DFT results

## lead cadmium tin antimonide (PbCdSn2Sb4) (space group I-4)
r2SCAN+SOC results
ΔH_f: 0.06 eV per atom

## BiLiSSe (space group R3m)
LDA results
calculated electronic band gap: 1.10 eV

## HfSe2Br2 (space group C2/m)
r2SCAN+D3(BJ) results
min. optical phonon freq. at Γ (imag. as negative): 54.88 cm-1

## LiNbO3-type SnZnO3 (space group R3c), +4.5% strain along [1-100], no Poisson relaxation
HSE06 results
calculated electronic band gap: 2.72 eV
experiment: unstrained SnZnO3 (R3c): band gap = 3.4 eV

## Zr-Ru-Cd compound Zr3RuCd2 (space group P4/mmm)
PBEsol results
ΔH_f: -0.27 eV per atom

## Sc-Ru-Ir compound Sc2RuIr (space group Fm-3m)
r²SCAN results
average volume per atom: 16.5 Å³/atom

## half-Heusler SnPtSc
RPA@r2SCAN results
ΔH_f: -1.04 eV per atom

## ordered Ba0.75Sr0.25HfO3 (space group Amm2), (001) in-plane biaxial strain of +2.4%
r²SCAN results
average volume per atom: 14.9 Å³/atom

## zinc cadmium tin oxide (ZnCdSn3O8) (space group Cm)
HISS results
frequency of the highest optical mode at Γ in the computed cell: 712.0 cm-1

## As4Se3SCl4 (space group Cm)
r2SCAN+D3(BJ) results
hole effective mass (harmonic mean over directions): 1.474 m0
frequency of the highest optical mode at Γ in the computed cell: 339.5 cm-1
excess enthalpy over a mechanical mixture of P21/m AsSCl and P21/m AsSeCl: -1.082 meV/atom

## Ba-Pt-Ni compound BaPt2Ni (space group R-3m)
r²SCAN results
resistivity ρ at 300 K: 12.0 uOhm cm

## gamma-Ge3N4, pressurized to 5 GPa
PBEsol results
remark: without LO-TO splitting
highest phonon wavenumber at q = 0 (without LO–TO splitting): 853 cm-1
experiment: Ge3N4 (Fd-3m) at ambient pressure: highest zone-centre phonon = 854 cm⁻¹ (polycrystal, Raman)